Computed values

Formula	Symmetry	Case	lab value	Theory	Result
ordered GeS<sub>0.25</sub>Te<sub>0.25</sub>Se<sub>0.5</sub>	Pm, #6	-1.5% biaxial strain in the (001) plane	-	rVV10	a-axis lattice constant 4.505 Å; b-axis length 3.911 Å; c-axis lattice parameter 11.41 Å; volumetric mass density 5.024 g cm⁻³; nearest-neighbor distance averaged over all atoms 2.583 Å; shortest Te–neighbor distance in the first coordination shell 2.766 Å
MgZn2-type ZrOs<sub>2</sub>	-	-1.2% biaxial strain in the (0001) plane	unstrained ZrOs2 (P63/mmc): a = 5.207, c = 8.526 Å (polycrystal, powder X-ray diffraction)	r2SCAN	a-axis lattice constant 5.137 Å; c-axis lattice parameter 8.684 Å; volumetric mass density 15.79 g cm⁻³; nearest-neighbor distance averaged over all atoms 2.692 Å; shortest Zr–neighbor distance in the first coordination shell 3.015 Å; longest Zr bond length in the first coordination shell 3.194 Å
TiWO<sub>5</sub>	Pmn2<sub>1</sub>, #31	+1.2% biaxial strain in the (001) plane	-	r2SCAN	a-axis lattice constant 3.837 Å; b-axis length 3.920 Å; c-axis lattice parameter 12.46 Å; volumetric mass density 5.524 g cm⁻³; nearest-neighbor distance averaged over all atoms 1.807 Å; shortest O–neighbor distance in the first coordination shell 1.695 Å
Mo<sub>7</sub>CrN<sub>8</sub>	P3m1, #156	-	-	PBEsol	a-axis lattice constant 5.653 Å; c-axis lattice parameter 5.568 Å; volumetric mass density 9.006 g cm⁻³; nearest-neighbor distance averaged over all atoms 2.100 Å; shortest Cr–neighbor distance in the first coordination shell 2.037 Å; longest Cr bond length in the first coordination shell 2.176 Å
HfTa<sub>2</sub>C<sub>3</sub>	P-3m1, #164	-0.5% uniaxial strain along [1-100]	-	PBEsol	a-axis lattice constant 3.166 Å; c-axis lattice parameter 7.788 Å; volumetric mass density 14.11 g cm⁻³; nearest-neighbor distance averaged over all atoms 2.232 Å; shortest Hf–neighbor distance in the first coordination shell 2.276 Å; longest Hf bond length in the first coordination shell 2.281 Å
WZrS<sub>4</sub>	P-6m2, #187	+1.5% biaxial strain in the (0001) plane	-	PBE+D3(BJ)	a-axis lattice constant 3.384 Å; c-axis lattice parameter 12.02 Å; volumetric mass density 5.622 g cm⁻³; nearest-neighbor distance averaged over all atoms 2.499 Å; shortest Zr–neighbor distance in the first coordination shell 2.536 Å; longest Zr bond length in the first coordination shell 2.536 Å
hexagonal RbNiF<sub>3</sub>	-	-	a = 5.84, c = 14.308 Å (diffraction)	PBE+U	a-axis lattice constant 5.924 Å; c-axis lattice parameter 14.49 Å
ordered K<sub>0.5</sub>Li<sub>0.5</sub>NbSe<sub>2</sub>	P-3m1, #164	+1% uniaxial strain along [11-20]	-	PBEsol	a-axis lattice constant 3.525 Å; c-axis lattice parameter 14.78 Å; volumetric mass density 5.685 g cm⁻³; nearest-neighbor distance averaged over all atoms 2.682 Å; shortest K–neighbor distance in the first coordination shell 3.175 Å; longest K bond length in the first coordination shell 3.558 Å
Zn<sub>6</sub>S<sub>5</sub>Se	P3m1, #156	-	-	PBEsol	a-axis lattice constant 3.819 Å; c-axis lattice parameter 18.75 Å; volumetric mass density 4.427 g cm⁻³; nearest-neighbor distance averaged over all atoms 2.328 Å
ordered Na<sub>0.5</sub>Li<sub>0.5</sub>AuGe	Imm2, #44	+2.4% biaxial strain in the (100) plane	-	r2SCAN	a-axis lattice constant 4.205 Å; b-axis length 7.098 Å; c-axis lattice parameter 7.778 Å; volumetric mass density 8.142 g cm⁻³; nearest-neighbor distance averaged over all atoms 2.692 Å; shortest Li–neighbor distance in the first coordination shell 2.972 Å
PdIrCo<sub>4</sub>Pt<sub>2</sub>	P2/m, #10	-	-	PBEsol	a-axis lattice constant 4.603 Å; b-axis length 2.648 Å; c-axis lattice parameter 8.575 Å; volumetric mass density 14.93 g cm⁻³; nearest-neighbor distance averaged over all atoms 2.598 Å; ∠(a, c) of the conventional cell 100.3 deg
ordered Sr<sub>0.5</sub>Ca<sub>0.5</sub>RuO<sub>3</sub>	I-42m, #121	+2.4% biaxial strain in the (001) plane	-	PBE	a-axis lattice constant 5.621 Å; c-axis lattice parameter 7.652 Å; volumetric mass density 5.849 g cm⁻³; nearest-neighbor distance averaged over all atoms 2.071 Å; shortest Sr–neighbor distance in the first coordination shell 2.504 Å; longest Sr bond length in the first coordination shell 2.810 Å
ordered Hf<sub>0.5</sub>Zr<sub>0.5</sub>O<sub>2</sub>	Pc, #7	-	-	PBEsol	a-axis lattice constant 5.032 Å; b-axis length 5.238 Å; c-axis lattice parameter 5.053 Å; volumetric mass density 8.322 g cm⁻³; nearest-neighbor distance averaged over all atoms 2.065 Å; ∠(a, c) of the conventional cell 90.20 deg
Ga<sub>2</sub>NAs	P3m1, #156	-2.4% biaxial strain in the (0001) plane	-	PBEsol	a-axis lattice constant 3.486 Å; c-axis lattice parameter 6.100 Å; volumetric mass density 5.909 g cm⁻³; nearest-neighbor distance averaged over all atoms 2.075 Å; shortest N–neighbor distance in the first coordination shell 1.948 Å; longest N bond length in the first coordination shell 2.079 Å
NbMo<sub>5</sub>IrPt	Pmm2, #25	-	-	r2SCAN	a-axis lattice constant 5.002 Å; b-axis length 5.013 Å; c-axis lattice parameter 5.022 Å; volumetric mass density 12.66 g cm⁻³; nearest-neighbor distance averaged over all atoms 2.552 Å
C54 TiSi<sub>2</sub>	Fddd, #70	+3.6% biaxial strain in the (001) plane	TiSi2 (Fddd): a = 4.8, b = 8.268, c = 8.552 Å (diffraction, on the paper's own axes); unstrained TiSi2 (C54, Fddd): density 4.04 g/cm³	PBEsol	a-axis lattice constant 4.933 Å; b-axis length 8.477 Å; c-axis lattice parameter 8.424 Å; volumetric mass density 3.923 g cm⁻³; nearest-neighbor distance averaged over all atoms 2.537 Å; shortest Ti–neighbor distance in the first coordination shell 2.545 Å
BaAg<sub>2</sub>ZrTe<sub>4</sub>	Cmm2, #35	+1% uniaxial strain along [100]	-	PBE	a-axis lattice constant 8.907 Å; b-axis length 10.61 Å; c-axis lattice parameter 6.039 Å; volumetric mass density 5.556 g cm⁻³; nearest-neighbor distance averaged over all atoms 2.849 Å; shortest Zr–neighbor distance in the first coordination shell 2.731 Å
klockmannite CuSe	P6<sub>3</sub>/mmc, #194	+3% biaxial strain in the (0001) plane	unstrained CuSe (covellite type (B18), P63/mmc): a = 3.94, c = 17.25 Å; unstrained CuSe (klockmannite, P63/mmc): density 6.122 g/cm³ (298 K, X-ray density)	PBE	a-axis lattice constant 4.153 Å; c-axis lattice parameter 17.36 Å; volumetric mass density 5.477 g cm⁻³; nearest-neighbor distance averaged over all atoms 2.437 Å; shortest Se–neighbor distance in the first coordination shell 2.398 Å; longest Se bond length in the first coordination shell 2.494 Å
In<sub>5</sub>Al<sub>2</sub>P<sub>2</sub>As<sub>5</sub>	R3m, #160	+2% uniaxial strain along [0001]	-	PBEsol	a-axis lattice constant 4.162 Å; c-axis lattice parameter 73.18 Å; volumetric mass density 4.832 g cm⁻³; nearest-neighbor distance averaged over all atoms 2.548 Å; shortest As–neighbor distance in the first coordination shell 2.475 Å; longest As bond length in the first coordination shell 2.671 Å
Ca<sub>3</sub>SeTe<sub>2</sub>	P-6m2, #187	-	-	r2SCAN	a-axis lattice constant 4.338 Å; c-axis lattice parameter 11.31 Å; volumetric mass density 4.092 g cm⁻³; nearest-neighbor distance averaged over all atoms 3.114 Å
Ni4AuCuSn2	Amm2	-	-	PBEsol	a-axis lattice constant 4.305 Å; b-axis length 5.628 Å; c-axis lattice parameter 8.986 Å; volumetric mass density 11.18 g cm⁻³; nearest-neighbor distance averaged over all atoms 2.565 Å
TaTiSi<sub>2</sub>	R-3m, #166	-3% biaxial strain in the (0001) plane	-	PBEsol	a-axis lattice constant 3.464 Å; c-axis lattice parameter 18.49 Å; volumetric mass density 7.389 g cm⁻³; nearest-neighbor distance averaged over all atoms 2.513 Å; shortest Ti–neighbor distance in the first coordination shell 2.502 Å; longest Ti bond length in the first coordination shell 2.502 Å
B<sub>5</sub>P<sub>3</sub>As<sub>2</sub>	R3m, #160	-	-	r2SCAN	a-axis lattice constant 3.277 Å; c-axis lattice parameter 40.15 Å; volumetric mass density 3.958 g cm⁻³; nearest-neighbor distance averaged over all atoms 1.977 Å
ReNCl<sub>4</sub>	I4, #79	+0.8% uniaxial strain along [001]	unstrained ReNCl4 (I4): a = 8.267, c = 4.051 Å (crystal structure determination)	r²SCAN+rVV10	a-axis lattice constant 8.167 Å; c-axis lattice parameter 4.047 Å; volumetric mass density 4.208 g cm⁻³; nearest-neighbor distance averaged over all atoms 2.087 Å; shortest Re–neighbor distance in the first coordination shell 1.675 Å; longest Re bond length in the first coordination shell 1.675 Å
Sr₂HfNbO₆	#123	-	-	LDA	a-axis lattice constant 5.695 Å; c-axis lattice parameter 4.025 Å; volumetric mass density 6.902 g cm⁻³; nearest-neighbor distance averaged over all atoms 2.168 Å; shortest Sr–neighbor distance in the first coordination shell 2.847 Å; longest Sr bond length in the first coordination shell 2.848 Å
MgZnSi2O6	R3	at 6 GPa	-	r2SCAN	a-axis lattice constant 4.707 Å; c-axis lattice parameter 13.51 Å; volumetric mass density 4.650 g cm⁻³; nearest-neighbor distance averaged over all atoms 1.798 Å; average distance from the Si site to its 6 nearest neighbors 1.784 Å
Ag2InSn	P3m1	-1% biaxial strain in the (0001) plane	-	PBEsol	a-axis lattice constant 3.227 Å; c-axis lattice parameter 18.32 Å; volumetric mass density 9.030 g cm⁻³; nearest-neighbor distance averaged over all atoms 2.899 Å; shortest Sn–neighbor distance in the first coordination shell 2.930 Å; longest Sn bond length in the first coordination shell 3.227 Å
Cr<sub>3</sub>Mn<sub>3</sub>Zn<sub>2</sub>C<sub>2</sub>	P-4m2, #115	-	-	PBE	a-axis lattice constant 3.879 Å; c-axis lattice parameter 7.722 Å; volumetric mass density 6.798 g cm⁻³; nearest-neighbor distance averaged over all atoms 2.094 Å; shortest Mn–neighbor distance in the first coordination shell 1.929 Å; longest Mn bond length in the first coordination shell 1.939 Å
Hf2CO2	I-4m2	at 3 GPa	-	PBEsol	a-axis lattice constant 3.467 Å; c-axis lattice parameter 11.46 Å; volumetric mass density 9.666 g cm⁻³; nearest-neighbor distance averaged over all atoms 2.014 Å; average distance from the Hf site to its 4 nearest neighbors 2.072 Å
LiBGeO<sub>4</sub>	I-4, #82	-	a = 4.501, c = 6.898 Å	PBEsol	a-axis lattice constant 4.510 Å; c-axis lattice parameter 6.899 Å; volumetric mass density 3.654 g cm⁻³; nearest-neighbor distance averaged over all atoms 1.590 Å; shortest O–neighbor distance in the first coordination shell 1.475 Å; longest O bond length in the first coordination shell 1.475 Å
Mo₃ReS₅Se₃	Cm	under biaxial strain of +2.4% in the (100) plane	-	PBE+D3(BJ)	a-axis lattice constant 25.06 Å; b-axis length 3.249 Å; c-axis lattice parameter 5.646 Å; volumetric mass density 6.459 g cm⁻³; nearest-neighbor distance averaged over all atoms 2.434 Å; shortest Mo–neighbor distance in the first coordination shell 2.403 Å
ordered Sn<sub>0.1</sub>Ge<sub>0.9</sub>	Cm, #8	-	-	PBE	a-axis lattice constant 13.73 Å; b-axis length 4.142 Å; c-axis lattice parameter 10.14 Å; volumetric mass density 5.112 g cm⁻³; nearest-neighbor distance averaged over all atoms 2.511 Å; ∠(a, c) of the conventional cell 119.5 deg